Computed values

Task: estimate the r2SCAN+rVV10 result for indium monotelluride [Fm-3m, no. 225].
Answer: calculated energy band gap 0.00 eV
When InTe (I4/mcm) is measured, the band gap is 0.22 eV (polycrystal, optical absorption).

Q: What does DFT (r2SCAN) give for Pt$_{15}$Co$_{45}$N$_8$ [P-3m1, no. 164]?
A: The net magnetization is 1.34 μB/atom.

Q: What does DFT (r2SCAN) give for NiGaGe [F-43m]?
A: The incompressibility is 120 GPa.

Task: estimate the r2SCAN+rVV10 result for BaPbO2 [C2/c].
Answer: calculated density 8.00 g/cc, E$_{compound}$ − E$_{competing}$ phases 45 meV atom⁻¹ and cohesion energy 4.85 eV atom⁻¹

Task: estimate the DFT (r2SCAN) result for the (-111) surface of Ni7PdSi8 [P-1] (no spin).
Answer: γ$_{surf}$ 1.65 J/m^2

Q: What does r2SCAN+rVV10 give for Ir$_2$CaB$_2$ [Fddd, no. 70] (elements: metals)?
A: The lowest antisite pair formation energy is 3.64 eV.

Q: What does r2SCANh give for SnPt$_{31}$S$_{32}$ [Imm2, no. 44]?
A: The calculated energy band gap is 0.55 eV.

Q: What does hybrid DFT (HSE06) give for La2MgSiN4 [P21/m]?
A: The calculated direct band gap is 2.19 eV and the calculated band gap including spin-orbit coupling is 2.02 eV.

Task: estimate the r2SCAN+U ΔSCF, scaled to measurement result for AlMg$_2$Sr$_2$LiN$_4$ [P1, no. 1].
Answer: estimated lowest 4f→5d absorption energy of Ce³⁺ 2.00 eV

Task: estimate the DFT (r2SCAN) result for Ga$_{16}$Ir$_7$Lu$_6$ [Fm-3m, no. 225].
Answer: calculated energy band gap 0.00 eV

Task: estimate the DFT (r2SCAN) result for Ag2GaO3 [P63/mcm].
Answer: shear elastic modulus 40 GPa and Young's modulus (Y) 109 GPa

Task: estimate the DFT (r2SCAN) result for Bi$_3$Ca$_2$Ba$_6$AsSe$_2$ [C2, no. 5].
Answer: calculated density 5.44 g/cc, E$_{compound}$ − E$_{competing}$ phases 61 meV atom⁻¹ and cohesion energy 3.73 eV atom⁻¹

Q: What does DFT (r2SCAN) give for WHf$_3$C$_4$ [R-3m, no. 166]?
A: The average volume per atom is 11.8 Å3/atom.

Q: What does r2SCAN+U+rVV10 give for CuTcO4 [Cmcm]?
A: The net magnetization is 0.00 μB/atom.

Task: estimate the r2SCAN+rVV10 result for Ag$_7$Te$_4$ [P1, no. 1].
Answer: net magnetization 0.00 μB/atom

Q: What does PET-MAD, by classical dynamics at 300 K give for Ga$_{33}$O$_{47}$ [Pm, no. 6] (temperature: 800)?
A: The linear thermal expansion coefficient at room temperature from molecular dynamics with a universal interatomic potential is 8.2 ppm/K.